Computed values

Q: What does DFT-HSE06 give for the strontium cerium tin oxide Sr2CeSnO6 in P4/mmm, No. 123?
A: The calculated smallest direct gap is 4.526 eV.

Task: estimate the DFT-r2SCAN result for the potassium bismuth telluride KBiTe2 in R-3m, No. 166 (+1.6% (0001) biaxial strain, out-of-plane dimension fixed).
Answer: calculated smallest direct gap 1.530 eV

Q: What does DFT-HSE06 give for the strontium lead tin oxide Sr2PbSnO6 in I4/m, No. 87 (under 6 GPa pressure)?
A: The calculated smallest direct gap is 2.330 eV.

Q: What does PBE+D3 give for Mg2ZnO3 in Immm (-2% biaxial strain in the (010) plane)?
A: The calculated smallest direct gap is 3.491 eV.

Task: estimate the DFT-r2SCAN result for ScGe2SbTe5 in P3m1.
Answer: calculated smallest direct gap 0.347 eV

Task: estimate the DFT-PBEsol result for niobia in Pbam, No. 55.
Answer: calculated smallest direct gap 2.553 eV
Measurements on Nb2O5 (orthorhombic, Pbam) find a band gap of 3.5 eV.

Task: estimate the DFT-PBEsol result for chalcopyrite MgSiAs2 in I-42d.
Answer: calculated smallest direct gap 1.061 eV
Experiment gives it a band gap of 1.83 eV.

Task: estimate the HSE06@PBE result for Al4P3Sb in Cm, No. 8.
Answer: calculated smallest direct gap 1.386 eV

Q: What does DFT (LDA) give for the zinc scandium oxide ZnSc2O4 in Fd-3m, No. 227?
A: The calculated smallest direct gap is 2.970 eV.

Q: What does HSE06@PBE give for AuAlZr2O6 in Pmm2 (at 5 GPa)?
A: The calculated smallest direct gap is 2.100 eV.

Task: estimate the DFT-PBEsol result for defect chalcopyrite CdGa2Se4 in I-4.
Answer: calculated smallest direct gap 1.262 eV
Experiment gives it a smallest direct gap of 2.5 eV (direct, photoconductivity).

Task: estimate the HSE06@PBE result for SiPCl in Ima2 (at 1 GPa).
Answer: calculated smallest direct gap 2.256 eV

Task: estimate the HSE06@PBE result for Zr3Si3N8 in R3 (+0.8% uniaxial strain along [0001]).
Answer: calculated smallest direct gap 3.786 eV

Q: What does DFT-PBEsol give for 4H-SiC in P63mc (+4.5% biaxial strain in the (0001) plane)?
A: The calculated smallest direct gap is 2.950 eV.
In the lab, unstrained SiC (3C, F-43m) shows a smallest direct gap of 5.8 eV (X5v-X1c critical point transition, assigned with band calculation, reflectivity).

Q: What does PBE0@PBE give for InAl2N3 in P3m1 (-4.5% biaxial strain in the (0001) plane, other dimensions held)?
A: The calculated smallest direct gap is 2.951 eV.

Task: estimate the LAK result for the lithium aluminum hafnium oxide LiAlHf2O6 in Pmm2, No. 25.
Answer: calculated smallest direct gap 3.299 eV

Task: estimate the revPBE result for titania-B (+1.6% (001) biaxial strain, out-of-plane dimension fixed).
Answer: calculated smallest direct gap 2.771 eV
Measurements on unstrained TiO2 (anatase, I41/amd) find a smallest direct gap of 3.5 eV.

Q: What does HSE06@PBE give for Li3AgH8N4 in I-4, No. 82 ((001) in-plane biaxial strain of +3%)?
A: The calculated smallest direct gap is 3.509 eV.

Task: estimate the PBE+D3(BJ) result for ZnCdSSe in P3m1, No. 156 (+2.4% (0001) biaxial strain, out-of-plane dimension fixed).
Answer: calculated smallest direct gap 1.115 eV
Experiment gives Cd0.5Zn0.5S0.5Se0.5 (wurtzite, P63mc) a band gap of 2.43 eV (film, 300 K, optical transmission).

Task: estimate the TPSS result for Ta3NbO10 in Pm.
Answer: calculated smallest direct gap 2.988 eV

Task: estimate the PBEsol+D3(BJ) result for GeSiC2 in P-6m2.
Answer: calculated smallest direct gap 0.394 eV

Q: What does HSE06@PBE give for fergusonite YNbO4 in C2/c?
A: The calculated smallest direct gap is 5.766 eV.
Measurements on it find a band gap of 4.1 eV (powder, absorption edge and luminescence excitation).

Q: What does DFT-PBEsol give for a 2D slab of tungsten molybdenum sulfide WMoS4?
A: The calculated smallest direct gap is 1.721 eV.

Q: What does PW91 give for wurtzite SiGe?
A: The calculated smallest direct gap is 0.367 eV.

Task: estimate the DFT-PBE result for a sheet of SnGeO2.
Answer: calculated smallest direct gap 2.366 eV

Task: estimate the GFN1-xTB (tight binding) result for SnSi4C5 in R3m.
Answer: calculated smallest direct gap 2.383 eV

Task: estimate the TPSS result for titanium orthosilicate in Cmmm, No. 65 ((010) in-plane biaxial strain of +1.6%).
Answer: calculated smallest direct gap 1.300 eV

Task: estimate the DFT-HSE06 result for TiSi2N4 in R3m, No. 160.
Answer: calculated smallest direct gap 2.921 eV

Q: What does HSE06@PBE give for AlSr2SbO6 in Fm-3m, No. 225?
A: The calculated smallest direct gap is 3.644 eV.

Q: What does PBE+D3(BJ) give for LiNaB2O4 in I-4, No. 82 (ε_[110] = -1.2%, uniaxial) (remark: doubtful: the cell isn't fully relaxed)?
A: The calculated smallest direct gap is 6.992 eV.

Q: What does DFT-r2SCAN give for Na3TaO8 in I-42m?
A: The calculated smallest direct gap is 3.401 eV.

Task: estimate the DFT-HSE06 result for Pb2Zn2Se3Te in Pm.
Answer: calculated smallest direct gap 1.673 eV